Computed values

| crystal | symmetry | system | measured | functional | result |
|---|---|---|---|---|---|
| hexagonal gallium(III) phosphide | - | - | GaP (P63mc): band gap = 2.19 eV (nanostructure, film, 10 K, photoluminescence excitation) | GLLB-SC | computed energy gap 2.1 eV |
| tetragonal ordered PbHf₀.₂₅Zr₀.₂₅Ti₀.₅O₃ | I4mm | - | - | DFT-r2SCAN | enthalpy of formation -2.6 eV per atom |
| orthorhombic ScVB₄ | Pmmm | neutral boron vacancy (Vac_B) (site 1 of 2), calculated in a cell of 24 atoms | - | DFT-PBE | near-Fermi-level density of states (DOS, window half-width ≈ 0.4 eV) 0.297 states/eV per atom |
| rhombohedral Sb | R-3m | neutral N interstitial, 32-atom cell, from the pure elements | - | SevenNet-l3i5 (machine-learned potential) | E_f 1.9 eV |
| L12 PdAu₃ | - | - | - | r2SCAN+rVV10 | bulk modulus 173 GPa |
| orthorhombic K₂SeS₂ | Cmc2₁ | - | - | DFT-PBEsol | bulk modulus 20 GPa |
| orthorhombic ZrTa₄C₅ | Immm | - | ZrTa4C5 (Fm-3m): shear modulus = 178 GPa (298 K, about 91% dense), Young's modulus = 406.4 GPa (298 K, about 91% dense) | PET-OMAD-S (machine-learned potential) | Hill-averaged shear modulus G_H 155.5 GPa; VRH-averaged elastic modulus E 395.3 GPa |
| Ag (elemental silver) | - | thin film exposing the (111) face, approximately 10 Å thick, with Au on the outermost Ag sites | - | DFT-PBE | computed energy gap 0.0 eV |